DFT results

[HISS] intermetallic CoNi3Cu2Sn2 (#69), external pressure of 3 GPa: average volume per atom = 12.5 Å³ per atom
[CHGNet 0.3.0 (machine-learned potential)] AlPO4 (P2/c): average volume per atom = 8.1 Å³ per atom [observed: AlPO4 (P3121): volume = 12.89 Å³/atom (diffraction)]
[MACE-MPA-0 (machine-learned potential)] intermetallic Zn3RhGa2 (#71): average volume per atom = 16.5 Å³ per atom
[r²SCAN] InPO4 (#65): average volume per atom = 10.0 Å³ per atom [observed: InPO4 (Cmcm): volume = 11.75 Å³/atom (diffraction)]
[PET-OMAD-S (machine-learned potential)] MgCdSi2P4 (#82): average volume per atom = 20.8 Å³ per atom
[GGA-PBEsol] RbHS (Cmcm), -1% biaxial strain in the (001) plane: average volume per atom = 24.5 Å³ per atom
[MACE-MPA-0 (machine-learned potential)] Li2MgZnH6 (lithium magnesium zinc hydride) (#146): average volume per atom = 9.4 Å³ per atom
[WC] Y3InS6 (yttrium indium sulfide) (#146): average volume per atom = 23.9 Å³ per atom
[r²SCAN] V2In2N (R-3m): average volume per atom = 15.7 Å³ per atom
[r²SCAN] ordered Hg0.25Zn0.75S (#38): average volume per atom = 21.1 Å³ per atom
[HSE] Ba2SrCu3O6 (barium strontium copper oxide) (#12), +2.4% biaxial strain parallel to (100): average volume per atom = 14.9 Å³ per atom
[DFT-LDA] zincblende BeSe (#216), +3% biaxial strain parallel to (001): average volume per atom = 17.0 Å³ per atom
[r²SCAN] Hf2GaBi3 (P-4m2): average volume per atom = 24.1 Å³ per atom
[GGA-PBEsol] intermetallic TiIn (#11) (remark: doubtful: it relaxed to a cell whose proportions differ from the given one's by over 8%): average volume per atom = 18.6 Å³ per atom
[LAK] ordered Hf0.5Zr0.5N (#164): average volume per atom = 12.1 Å³ per atom
[TPSS] HgPb3S4 (mercury lead sulfide) (#215): average volume per atom = 34.1 Å³ per atom